Simulation summary

- ZnAgHf [I4mm]: PET-OMAD-S (machine-learned potential) ΔE_f -0.1 eV per atom
- NiYLa2(110) surface [P4mm], 4.9-Å-thick slab: SOGGA E_vac − E_F 2.7 eV
- MgN6 [Fddd]: r2SCAN meta-GGA (remark: doubtful: the result may have an error that comes from the set-up or the analysis) mass density 1.571 g/cm^3, cell parameter along the c axis 14.74 angstrom
- ZnCdMgO3 [P63mc], neutral Cd vacancy (VCd), 48 atoms/cell: HLE16 total magnetic moment per cell 1.996 μB, highest spin moment of any atom 0.523 μB
- Al2InGa5As7Sb [Pm]: SCAN+rVV10 (remark: doubtful: it includes the strain energy of another functional's geometry) energy relative to the composition-weighted average of In3Ga5As7Sb and Al3Ga5As7Sb in their Pm forms 4.430 meV atom⁻¹
- Al2GaSb3(010) surface [Cc], 13.0-Å-thick slab: r2SCAN meta-GGA CBM depth below vacuum 4.1 eV
- TaMo3Se8 [P-6m2], Te substituting for Se (site 4 of 4), 1 in 24: rev-vdW-DF2 ΔE_sub 0.7 eV
- Zn2RhIr2Y3Mg(010) surface [Amm2], 12.3-Å-thick slab: r2SCAN meta-GGA surface energy γ 1.5 J/m²
- CoC4N2H4Cl2, neutral antisite N on the C sublattice (NC) in a sheet, relative to the pure elements, supercell of 26 atoms: SevenNet-0 (machine-learned potential) defect formation enthalpy ΔH_f 0.2 eV
- purple plague (Al2Au), (311) facet, 16.3-Å-thick slab: PBEsol+D3 mean density of states in a window of roughly ±0.2 eV centred on E_F 0.395 states/eV per atom
- InGeTe3 [R-3], sheet, 2 layers: rVV10 CBM depth below vacuum 4.9 eV
- Al4GaIn3N8 [P3m1], neutral Al vacancy (VAl) (site 2 of 4), relative to the pure elements, supercell of 48 atoms: r2SCAN+D4 defect formation enthalpy ΔH_f 8.8 eV
- CuAgO2(010) surface [P21/c], 6.5-Å-thick slab: DFT-LDA VBM depth below vacuum 5.7 eV
- CaLi2Br4 [C2/m], S atom occupying a Br lattice site (SBr) (3-fold site), 1-in-20 replacement: r2SCAN+D3(BJ)-ATM calculated max. energy gap near E_F 3.733 eV, calculated HOMO-LUMO energy gap ΔE_HL 1.419 eV
- L12 Ir3Sc, Nb atom occupying a Sc lattice site (NbSc), 1-in-8 replacement: SevenNet-0 (machine-learned potential) ΔE_sub -0.2 eV
- Mo2Ag2O7 [P-1]: r2SCAN+rVV10 (remark: doubtful: this method may have relaxed the cell to another structure than the given one) calculated max. energy gap near E_F 2.298 eV, calculated HOMO-LUMO energy gap ΔE_HL 2.298 eV [experiment: band gap 2.63 eV (diffuse reflectance)]